Calculated properties

Formula & Space group & Case & expt. & Theory & Volume per atom [Å³/atom] \\
\hline
HfZrLiAg & P4mm & - & - & DFT (r2SCAN) & 19.9 \\
Ge$_2$N$_2$O & Cmc2$_1$, no. 36 & - & volume 13.68 Å³/atom (diffraction) & PET-OMAD-S (machine-learned potential) & 13.8 \\
AlAs$_2$Ga$_2$InSb$_2$ & Cm, no. 8 & - & - & DFT (r2SCAN) & 27.2 \\
AlNb$_2$Sb$_3$ & P-4m2, no. 115 & - & - & DFT (PBEsol) & 20.0 \\
Te$_2$Zr & R-3m, no. 166 & -1% biaxial strain in the (0001) plane & - & HSE06+D3(BJ) & 28.6 \\
wolframite-type NbO$_4$Sc & - & - & - & optB86b-vdW & 11.8 \\
AgClSSr & P4/nmm, no. 129 & -2.4% uniaxial strain along [001] & - & DFT (PBEsol) & 21.8 \\
Cs₂ThBr₃Cl₂I & Fmm2 & - & - & DFT (PBEsol) & 38.8 \\
CsLiS & R-3m, no. 166 & - & - & hybrid DFT (HSE06) & 32.4 \\
Sc3LuO6 & P3m1 & - & - & hybrid DFT (HSE06) & 11.4 \\
GaInO$_4$Zn & R3m, no. 160 & -1% biaxial strain in the (0001) plane & - & PET-OMat-S (machine-learned potential) & 12.0 \\
OPb & P4$_2$/mnm, no. 136 & - & OPb (P4/nmm): volume 19.63 Å³/atom (78 K, diffraction) & hybrid DFT (HSE06) & 19.7 \\
Hf2PdAu3 & P4mm & - & - & PET-OMat-S (machine-learned potential) & 18.2 \\
Ge$_2$LaMgPd$_2$ & P-3m1, no. 164 & - & - & DFT (r2SCAN) & 19.5 \\
B$_6$MgTi$_2$ & P6/mmm, no. 191 & - & - & PET-MAD-S 1.6 (machine-learned potential) & 8.7 \\
luzonite (AsCu$_3$S$_4$) & - & +1% uniaxial strain along [100] & unstrained AsCu3S4 (Pmn21): volume 18.37 Å³/atom (diffraction) & DFT (PBEsol) & 17.8 \\